DFT-PBE gives tetragonal LiErO₂ a formation energy from the elements of -3.0 eV atom⁻¹.

derived from HSE06 under pressure (with r²SCAN's cells and pressures) gives K2AgBi (space group Cmcm) a magnitude of the HSE06 bandgap deformation potential a_V of 3.48 eV.

DFT-r2SCAN gives AlVO₄ (aluminum vanadate) (space group F4̄3m, cubic) a volume of 21 Å^3/atom.

DFT-r2SCAN gives Y₂MgNi₃Sb₃ (space group P3m1, trigonal) a formation energy from the elements of -0.8 eV atom⁻¹.

DFT-r2SCAN predicts that TiCr₂H₆ (space group Immm, orthorhombic) has a maximum local magnetic moment of 2.31 μ_B, a magnetisation μ_0M of 0.99 T, a spin polarization ratio at the Fermi energy (absolute value) of 7 % and a magnetic energy difference ΔE = E_other − E_FM (lowest-energy other order) of 30 meV per magnetic atom.

r²SCAN+rVV10 predicts that Sr₃Ir₂O₉ (space group Cm, monoclinic) has a crystallographic density D_x of 7.49 g/cm^3, a decomposition energy (negative if stable) of -8 meV/atom and an atomization energy per atom of 5.28 eV atom⁻¹.

PBE0 predicts that cubic perovskite cesium magnesium fluoride has a magnetization M of 0.0 μB/atom.

HSEsol gives CsMg₄P₃ (space group P4/mmm, tetragonal) a calculated energy band gap of 1.9 eV.

DFT-r2SCAN predicts that HfTa₃VC₅ (space group Cm, monoclinic) has a volume of 11 Å^3/atom.

r²SCAN+U predicts that CaCo₄O₅ (space group C2/m, monoclinic) has a volume of 10 Å^3/atom.

DFT-r2SCAN gives Mg₃Pt₅O₁₂ (space group Pmmm, orthorhombic) (no spin) a volume of 11 Å^3/atom.

DFT-HSE06 predicts that Mg₂Al₂Te₂S₃ (space group Imm2, orthorhombic) has a calculated direct band gap of 2.84 eV.

DFT-r2SCAN predicts that Na₄Sr₅Mn₂Te₉ (space group I4/mmm, tetragonal) has a maximum local magnetic moment of 4.24 μ_B, a magnetisation μ_0M of 0.00 T and a magnetic energy difference ΔE = E_other − E_FM (lowest-energy other order) of -168 meV per magnetic atom.

DFT-r2SCAN predicts that Lu₂ThWO₈ (space group I4̄, tetragonal) has a volume of 13 Å^3/atom.

DFT-r2SCAN predicts that UNiC₂ (space group Amm2, orthorhombic) has a volume of 12 Å^3/atom.

DFT-r2SCAN gives B20 chromium monogermanide (space group P2₁3, cubic) (no spin) a modulus of rigidity of 109 GPa and an elastic modulus (E) of 273 GPa.

In experiments on Rb2CoI4 (P21/m), the volume is 43.51 Å³/atom (diffraction). r²SCAN+U gives Rb₂CoI₄ (space group Fd3̄m, cubic) a volume of 47 Å^3/atom.

r²SCAN+rVV10 gives ZrTi₂N₃I₃ (space group Pmm2, orthorhombic) (no spin) a volume of 22 Å^3/atom.

Experiment gives Bi (R-3m) a cohesive energy of 50 kcal/mol (298 K). Experiment gives Bi (phase not stated) a density of 9.8 g/cm³ (solid phase). r²SCAN+rVV10 gives Bi (bismuth) (space group I4₁/amd, tetragonal) a crystallographic density D_x of 10.55 g/cm^3, an atomization energy per atom of 2.48 eV atom⁻¹ and a density of states at the Fermi level of 0.521 per eV per atom.

rev-vdW-DF2 gives ScIBr₂ (space group C2/m, monoclinic) a crystallographic density D_x of 4.18 g/cm^3 and a decomposition energy (negative if stable) of 5 meV/atom.

PET-MAD corrected by r²SCAN predicts that TiNb₃O₆ (space group R3̄, rhombohedral) has a mean CLTE, 300 K to 1200 K (MD, DFT-corrected potential) of 7.6 ×10⁻⁶ K⁻¹, a magnitude of the mean linear thermal expansion coefficient from 300 to 1200 K of 7.6 ×10⁻⁶ K⁻¹ and an axial CTE anisotropy α_max − α_min (300–1200 K, MD with a DFT-corrected potential) of 0.6 ×10⁻⁶ K⁻¹.

r²SCAN+rVV10 gives TlPt₂O₃ (space group R3̄m, rhombohedral) a formation energy from the elements of -0.6 eV atom⁻¹.

DFT-r2SCAN gives ThCuAsO (space group P4/nmm, tetragonal) a formation energy from the elements of -2.1 eV atom⁻¹.

r²SCAN+rVV10 predicts that Pt₂GeSiTe₂ (space group P1̄, triclinic) has a magnetization M of 0.0 μB/atom.